S2 Se2 Sn1 W1 in P3m1 by r2SCAN+rVV10 => lattice constant a 3.529 Å, lattice constant c 12.29 Å, density 6.573 g/cm³, mean distance to the nearest neighbour 2.554 Å
Pu1 Zn2 in Fd$\bar{3}$m by DFT-PBEsol => lattice constant a 7.530 Å, density 11.66 g/cm³, mean distance to the nearest neighbour 2.816 Å [expt.: a = 7.76 Å (diffraction), density = 10.54 g/cm³ (Cu2Mg type, from X-ray cell)]
Cu2 S4 Sr1 in I4$_{1}$/a by DFT-r2SCAN (remark: doubtful: two programs disagree under PBEsol) => lattice constant a 7.234 Å, lattice constant c 11.21 Å
Ge2C3 in Imma by r2SCAN+D3(BJ) => lattice constant a 2.566 Å, lattice constant b 21.15 Å, lattice constant c 4.515 Å, density 4.914 g/cm³, mean distance to the nearest neighbour 1.730 Å